DFT results

[PBE] B2 ErZn (space group No. 221) (remark: not the ground state): DOS near EF (about ±0.2 eV) = 7.935 states/eV per atom, ⟨vF⟩ = 0.472 10⁵ m/s, spin polarization P close to the Fermi level = -92.32 %, maximum atom-resolved spin moment = 2.411 μ_B
[PBE] MoAlN2 (space group No. 156): Debye temperature from elastic constants = 544.3 K
[PBEsol] trogtalite (cobalt diselenide): average volume per atom = 15.7 Å3/atom [experiment: volume 16.76 Å³/atom (diffraction)]
[PBEsol] Ba2LaRuO6 (space group No. 148), at 2.5 GPa: net magnetic moment μ = 0.30 μB per atom
[PET-OMat-S (machine-learned potential)] Ta3Al (space group No. 223): average volume per atom = 17.6 Å3/atom
[LAK] ZrO2 (space group P42/nmc), +1% uniaxial strain along [001], other dimensions held: electron effective mass m* = 0.89 m₀
[CHGNet 0.3.0+D3(BJ) (machine-learned potential)] diamond (carbon), -1.5% biaxial strain in the (001) plane: average volume per atom = 5.5 Å3/atom [experiment: unstrained C (Fd-3m): volume 5.67 Å³/atom (313 K, diffraction)]
[PET-OMAD-S (machine-learned potential)] TiTa4Ru5 (space group No. 123): G_VRH = 75.06 GPa, E_Hill = 204.5 GPa, elastic constant C11 = 362.5 GPa, elastic constant C12 = 154.8 GPa, elastic constant C13 = 218.6 GPa, elastic constant C33 = 317.8 GPa
[PBE] TlO4I (space group F-43m) (remark: doubtful): formation energy = -0.29 eV/atom
[PBEsol] In4PAsSb2 (space group No. 8), +3% biaxial strain in the (001) plane: maximum first-shell In–neighbour separation r_max = 2.877 Å, lattice strain perpendicular to the (001) planes = -2.839 %
[PBE] Li2SrNb2O7 (space group No. 139): calculated Eg^dir = 2.048 eV
[PBEsol] VHfZrNbO8 (space group No. 82), at 6 GPa: net magnetic moment μ = 0.17 μB per atom
[r2SCAN] SnGeSi (space group No. 156): average volume per atom = 25.7 Å3/atom
[rev-vdW-DF2] KCuO (space group No. 15), at 2.5 GPa: calculated Eg^dir = 1.635 eV
[PBEsol] InAl3O6 (space group R3), +1% biaxial strain in the (0001) plane: cell length a = 5.014 Å, lattice parameter c = 13.24 Å, ρ_calc = 5.042 g/cm^3, mean nearest-neighbour distance = 1.909 Å, shortest In–neighbor distance in the first coordination shell = 2.077 Å, maximum first-shell In–neighbour separation r_max = 2.291 Å
[PET-OMAD-S (machine-learned potential)] willemite-II trisilicon tetranitride (space group No. 220): G_VRH = 141.3 GPa, E_Hill = 356.8 GPa, energy relative to the P63/m phase = 80.62 meV atom⁻¹ [experiment: Si3N4 (β, P63/m): shear modulus 123 GPa, Young's modulus 320 GPa (ceramic, hot-pressed)]
[PBEsol] CaMgHfGe2 (space group Cmmm): formation energy = -0.53 eV/atom
[vdW-DF2] In2YAlN4 (space group No. 8): mh* (harmonic average over directions) = 1.441 m₀
[optB88-vdW] ZrSnSe4, 2D sheet, +1% uniaxial strain in its plane, at right angles to a shortest lattice vector: DOS near EF (about ±0.2 eV) = 0.228 states/eV per atom, E_strain = 0.415 meV atom⁻¹, uniaxial stress (tension positive) = 0.443 N/m
[LDA] zinc-blende indium mononitride: energy relative to wurtzite = 10.56 meV atom⁻¹
[SevenNet-0 (machine-learned potential)] SrHfTa2O8 (space group No. 8), -0.75% biaxial strain in the (001) plane: average volume per atom = 14.1 Å3/atom
[PBE+D3(BJ)] β-silver monoiodide (space group No. 186), started as wurtzite: ρ_calc = 5.684 g/cm^3, mean nearest-neighbour distance = 2.812 Å, cell length a = 4.587 Å, lattice parameter c = 7.528 Å, shortest distance between silver and a neighbouring atom = 2.812 Å [experiment: density 5.67 g/cm³ (β, wurtzite), a = 4.589, c = 7.509 Å (hexagonal)]
[WC] AgGa (space group Pm-3m) (remark: doubtful): ⟨vF⟩ = 11.52 10⁵ m/s
[PBEsol] ordered InP0.375As0.625 (space group No. 38), Amm2 order with 54% unlike pairs: total energy with respect to the Amm2 configuration with 42% unlike-atom pairs = 0.583 meV atom⁻¹
[PBE] Sr2ZrTiO6 (space group P4/mmm) (remark: doubtful): mh* (harmonic average over directions) = 1.321 m₀
[PBE] CoFe2 (space group No. 69): net magnetic moment μ = 2.31 μB per atom
[PBE] Cs3GaO3 (space group No. 12): average volume per atom = 24.3 Å3/atom
[PBEsol] iron orthotantalate (space group No. 22): net magnetic moment μ = 0.00 μB per atom
[r2SCAN+rVV10] SnCdSeTe (space group No. 6), on the lattice of SnGeSeTe: mean nearest-neighbour distance = 2.821 Å, mean distance d_avg of the 3 nearest atoms from the Cd site = 2.869 Å
[PBEsol] Mg2HgZnS4 (space group Cm): mean distance d_avg of the 4 nearest atoms from the S site = 2.442 Å
[PBEsol] ordered Hf0.5Zr0.5N (space group No. 156), at 12 GPa: cell length a = 3.099 Å, lattice parameter c = 21.38 Å, ρ_calc = 11.12 g/cm^3, mean nearest-neighbour distance = 2.227 Å, shortest Hf–neighbor distance in the first coordination shell = 2.215 Å, maximum first-shell Hf–neighbour separation r_max = 2.230 Å
[PBE] gamma-TiCu (space group No. 129), -0.5% biaxial strain in the (100) plane: N(EF) = 0.614 states/eV per atom, ⟨vF⟩ = 3.887 10⁵ m/s